DFT results

In the lab, PdO2 (rutile, P42/mnm) shows a density of 7.44 g/cm³ (powder, pycnometric). Calculations on palladium(IV) oxide (Pbcn) with r²SCAN+rVV10 yield a mass density of 7.12 g/cc, a decomposition energy (negative if stable) of 25 meV per atom and an atomization energy per atom of 3.86 eV/atom. Calculations on aluminium orthoborate (P-62c) with DFT-r2SCAN yield a high-frequency dielectric constant of 2.92, a lowest zone-center optical phonon frequency of 151 cm⁻¹ and a highest Γ-point phonon frequency including LO–TO splitting of 1460 cm⁻¹. Experimentally, BeO (P63mc) has a band gap of 10.5 eV (300 K, average over anisotropy). With evGW0 from r²SCAN, we obtain for wurtzite BeO (P63mc) a minimum direct band gap (evGW0) of 11.51 eV. With Boltzmann equation in PET-MAD, on a structure that the potential relaxed and DFT didn't, we obtain for KNa5AlAs3 (P-1) (temperature: 300) an avg. phonon linewidth/frequency (300 K, BTE, ML potential) of 12.98 %. As measured, MgSiN2 (Pna21) has a static permittivity of 10 (powder). Calculations on beta-NaFeO2-type magnesium silicon nitride with r²SCANh yield an ε_s of 8.2. With r²SCAN+rVV10, we obtain for tungsten sulfide selenide (P31m) a modulus of rigidity (G) of 26 GPa and an E-modulus of 66 GPa. Calculations on DyYO2S (P3m1) (temperature: 300) with Boltzmann equation in r²SCAN yield a lattice thermal conductivity (κ_xx + κ_yy + κ_zz)/3 at room temperature (r2SCAN, BTE) of 14.20 W/(m·K), a minimum over directions of the r2SCAN lattice thermal conductivity (LTC) at room temperature of 10.4 W/(m·K), a ratio of maximum to minimum directional lattice thermal conductivity at room temperature from the Boltzmann transport equation with the r2SCAN functional of 1.54, a mean relative phonon linewidth at room temperature (BTE, r2SCAN) of 1.10 % and an off-diagonal share of the lattice thermal conductivity at room temperature from r2SCAN Boltzmann transport of 1.00 %. Calculations on the (01-12) surface of Cu4Cd2Zn (R-3) with DFT-r2SCAN yield a surface formation energy of 1.26 J m-2. With DFT-PBEsol, we obtain for Sc2O (P-3m1) a ΔH_f of -2.04 eV/atom. Calculations on CuTiO3 (P1) (temperature: 300) with r²SCAN+U yield a Γ_4ph/Γ_total of heat-carrying phonons at room temperature (r2SCAN+U, BTE) of 5.7 % and a Λ_50 (r2SCAN+U phonon BTE, 300 K) of 36.4 nm. Calculations on the (321) surface of La2C3 (I-43d) with DFT-r2SCAN (remark: perhaps lowered by a distortion) yield a surface formation energy of 0.89 J m-2. Calculations on the (201) surface of Ba2HfTe4 (Pbam) with r²SCAN+rVV10 yield an IP of 4.36 eV. With DFT-r2SCAN, we obtain for TlSn2TeSe2 (Imm2) a volume per atom of 30.0 Å^3/atom. Calculations on Li16Hf8WMo7O48 (P1) with r²SCAN+U with the gap of HSE06, with independent particles yield a thin-film extinction coefficient (k) at λ = 248 nm of 0.31 and a film refractive index at 248 nm of 2.79. With DFT-r2SCAN, we obtain for LiCuSb(10-12) (P-6m2) a surface formation energy of 0.63 J m-2. Calculations on KAlSi7As2 (R3m) (temperature: 300) with Boltzmann equation in PET-MAD, on a structure that the potential relaxed and DFT didn't yield an off-diagonal share of the lattice thermal conductivity at room temperature in an MLIP-based BTE calculation of 0.93 %, a τ_4ph⁻¹/τ_tot⁻¹ for heat-carrying phonons at room temperature (machine-learned potential, Boltzmann equation) of 15.4 %, a thermal-conductivity-weighted median phonon mean free path at room temperature from the BTE with a machine-learning interatomic potential of 38.7 nm, an a-axis lattice thermal conductivity at room temperature (BTE, machine-learned potential) of 18.26 W/(m·K), a lattice thermal conductivity κ_b at room temperature from BTE calculations with an ML potential of 18.26 W/(m·K) and a lattice thermal conductivity along the c axis at room temperature (BTE, MLIP) of 1.68 W/(m·K). Calculations on ordered In0.25Al0.75P (I-42m) with DFT-HSE06 yield a theoretical E_g (direct) of 2.39 eV, a theoretical energy gap including spin-orbit interaction of 2.33 eV, a mass density of 3.06 g/cc and a decomposition energy (negative if stable) of 5 meV per atom. Calculations on Ca3LaHfTa3O14 (R-3m) with G0W0 with spin-orbit coupling yield a theoretical band-gap energy of 4.87 eV. Calculations on niobium gallium carbide MAX phase (spin-orbit: if heavy) with phonons alone in r²SCAN, at 300 K yield a phonon-limited electrical resistivity at room temperature of 23.87 uOhm cm and a r2SCAN electron mean free path at room temperature, including any spin-orbit correction of 6.0 nm. Calculations on Y3InTe6 (C2/m) with DFT-r2SCAN yield a mass density of 5.46 g/cc and an atomization energy per atom of 4.13 eV/atom. Calculations on MgSc5O8 (R-3m) with DFT-r2SCAN yield a minimum over directions of the r2SCAN phonon-limited resistivity ρ at room temperature of 72.27 uOhm cm, a maximum-to-minimum directional resistivity ratio from the r²SCAN functional of 1.03, a phonon contribution to the resistivity at 77 K (Ziman formula, r2SCAN meta-GGA) of 4.37 uOhm cm, a temperature coefficient of the phonon-limited resistivity at room temperature in r2SCAN of 0.462 % per K, a Drude relaxation time at room temperature (r2SCAN) of 12.6 fs and an unscreened plasma frequency ω_p from the r²SCAN functional of 2.30 eV. Calculations on Ba6Gd2Te3O18 (R-3m) (temperature: 300) with Boltzmann equation in the hybrid HSE06 yield a HSE06 average phonon linewidth-to-frequency ratio at room temperature of 4.5 % and a coherence (tunnelling) conductivity normalised to total κ_L at room temperature (HSE06 + BTE) of 38.82 %. Calculations on CdSn3GeTe3Se2 (P3m1) with r²SCANh yield a volume per atom of 30.4 Å^3/atom. Calculations on KNbB2O6 (Pmn21) with PBE0 yield a net magnetization of 0.00 μB/atom.